When wurtzite ZnTe (space group P63mc) (+0.75% biaxial strain in the (10-10) plane) is calculated with PET-MAD-S 1.6 (machine-learned potential), the directionally averaged lattice thermal conductivity κL at 300 K is 23.41 W/mK, the κ_lat ⊥ c at 300 K is 23.30 W/mK, the c-axis lattice thermal conductivity at 300 K is 23.63 W/mK and the Tr(κL)/3 at 300 K with zero isotopic mass variance is 24.48 W/mK. Experimentally, unstrained ZnTe (F-43m) has a thermal conductivity of 18 W/(m K) (300 K). Experimentally, unstrained ZnTe (cubic, F-43m) has a thermal conductivity of 18 W/(m K) (300 K).
When orthorhombic ordered Mg0.75Zn0.25O (space group Imm2) is calculated with GGA-PBEsol (remark: doubtful: two programs disagree under PBEsol), the directionally averaged lattice thermal conductivity κL at 300 K is 23.82 W/mK and the Tr(κL)/3 at 300 K with zero isotopic mass variance is 24.59 W/mK.
We ran r²SCAN on rhombohedral NaSrSeCl (space group R3m) and found that its directionally averaged lattice thermal conductivity κL at 300 K is 2.113 W/mK, its κ_lat ⊥ c at 300 K is 2.577 W/mK, its c-axis lattice thermal conductivity at 300 K is 1.185 W/mK and its Tr(κL)/3 at 300 K with zero isotopic mass variance is 2.125 W/mK.
When wurtzite GaN (space group P63mc) is calculated with GGA-PBEsol, the directionally averaged lattice thermal conductivity κL at 300 K is 220.3 W/mK, the κ_lat ⊥ c at 300 K is 221.8 W/mK, the c-axis lattice thermal conductivity at 300 K is 217.3 W/mK and the Tr(κL)/3 at 300 K with zero isotopic mass variance is 296.8 W/mK. Experiment gives it a thermal conductivity of 2 W/(cm K) (300 K), a thermal conductivity of 2 W/(cm K) (single crystal, 1e+18 carriers per cm³, in the basal plane, 298 K, n-type, laser flash) and a thermal conductivity of 2 W/(cm K) (single crystal, 1e+18 carriers per cm³, along c, 298 K, n-type, laser flash).
When tetragonal CaMgTe2 (space group P-4m2) is calculated with r²SCAN, the directionally averaged lattice thermal conductivity κL at 300 K is 4.175 W/mK, the κ_lat ⊥ c at 300 K is 4.957 W/mK, the c-axis lattice thermal conductivity at 300 K is 2.611 W/mK and the Tr(κL)/3 at 300 K with zero isotopic mass variance is 4.268 W/mK.
We ran r²SCAN on zinc-blende GaSb (space group F-43m) (+1% biaxial strain in the (001) plane) and found that its directionally averaged lattice thermal conductivity κL at 300 K is 35.65 W/mK, its κ_lat ⊥ c at 300 K is 35.67 W/mK, its c-axis lattice thermal conductivity at 300 K is 35.60 W/mK and its Tr(κL)/3 at 300 K with zero isotopic mass variance is 36.52 W/mK. Experimentally, unstrained GaSb (cubic, F-43m) has a thermal conductivity of 0.33 W/(cm K) (300 K). Experimentally, unstrained GaSb (zincblende, F-43m) has a thermal conductivity of 0.32 W/(cm K) (single crystal, 300 K) and a thermal conductivity of 33 W/(m K) (298 K).
We ran PET-OMat-S (machine-learned potential) on cubic Ba2ZrSnO6 (space group Fm-3m) and found that its directionally averaged lattice thermal conductivity κL at 300 K is 7.106 W/mK and its Tr(κL)/3 at 300 K with zero isotopic mass variance is 7.179 W/mK.
We ran GGA-PBEsol on tetragonal KMgSb (space group P4/nmm) and found that its directionally averaged lattice thermal conductivity κL at 300 K is 3.262 W/mK, its κ_lat ⊥ c at 300 K is 4.185 W/mK, its c-axis lattice thermal conductivity at 300 K is 1.416 W/mK and its Tr(κL)/3 at 300 K with zero isotopic mass variance is 3.325 W/mK.
When tetragonal SiTe2 (silicon ditelluride) (space group I-42d) (-1.6% [001] uniaxial strain) is calculated with PET-OMat-S (machine-learned potential), the directionally averaged lattice thermal conductivity κL at 300 K is 1.820 W/mK, the κ_lat ⊥ c at 300 K is 1.812 W/mK, the c-axis lattice thermal conductivity at 300 K is 1.836 W/mK and the Tr(κL)/3 at 300 K with zero isotopic mass variance is 1.864 W/mK.
We ran PET-OMat-S+D3(BJ) (machine-learned potential) on rhombohedral LaLuO3 (lanthanum lutetium oxide) (space group R-3) and found that its directionally averaged lattice thermal conductivity κL at 300 K is 6.932 W/mK, its κ_lat ⊥ c at 300 K is 7.217 W/mK, its c-axis lattice thermal conductivity at 300 K is 6.362 W/mK and its Tr(κL)/3 at 300 K with zero isotopic mass variance is 6.933 W/mK.
We ran PET-OMAD-S (machine-learned potential) on cubic CaMg7Se8 (space group F-43m) and found that its directionally averaged lattice thermal conductivity κL at 300 K is 3.603 W/mK and its Tr(κL)/3 at 300 K with zero isotopic mass variance is 3.688 W/mK.
When CdZn3Se4 (space group P-4m2) is calculated with PET-OMat-S+D3(BJ) (machine-learned potential), the directionally averaged lattice thermal conductivity κL at 300 K is 6.992 W/mK, the κ_lat ⊥ c at 300 K is 7.718 W/mK, the c-axis lattice thermal conductivity at 300 K is 5.541 W/mK and the Tr(κL)/3 at 300 K with zero isotopic mass variance is 7.213 W/mK.
We ran PET-MAD-S 1.6 (machine-learned potential) on tetragonal ScAl5N6 (space group P-4m2) (-1.6% isotropic strain within the (110) plane) and found that its directionally averaged lattice thermal conductivity κL at 300 K is 116.8 W/mK, its κ_lat ⊥ c at 300 K is 145.4 W/mK, its c-axis lattice thermal conductivity at 300 K is 59.77 W/mK and its Tr(κL)/3 at 300 K with zero isotopic mass variance is 117.0 W/mK.
We ran PET-MAD-S 1.6+D3(BJ) (machine-learned potential) on orthorhombic ordered Na2Se0.5S0.5 (space group Pmmn) (SL with (m, n) = (2, 2)) and found that its directionally averaged lattice thermal conductivity κL at 300 K is 4.095 W/mK and its Tr(κL)/3 at 300 K with zero isotopic mass variance is 4.128 W/mK.
When zinc-blende ZnO (+3.38% [001]/[110] shear strain) is calculated with r²SCAN, the directionally averaged lattice thermal conductivity κL at 300 K is 51.45 W/mK and the Tr(κL)/3 at 300 K with zero isotopic mass variance is 57.61 W/mK. Experiment gives unstrained ZnO (P63mc) a thermal conductivity of 60 W/(m K) (ceramic, 298 K, 0.5% porosity).
When ZrSiO4 (space group P4/nbm) is calculated with PET-MAD-S 1.6+D3(BJ) (machine-learned potential), the directionally averaged lattice thermal conductivity κL at 300 K is 16.19 W/mK, the κ_lat ⊥ c at 300 K is 14.21 W/mK, the c-axis lattice thermal conductivity at 300 K is 20.15 W/mK and the Tr(κL)/3 at 300 K with zero isotopic mass variance is 16.57 W/mK. As measured, ZrSiO4 (zircon, I41/amd) has a thermal conductivity of 5.02 W/(m K) (ceramic, 298 K), a thermal conductivity of 0.0401 W/(cm K) (single crystal, in the basal plane, 318.7 K, natural crystal with some impurity) and a thermal conductivity of 4.05 W/(m K) (single crystal, along c, 311 K, natural mineral, high vacuum apparatus).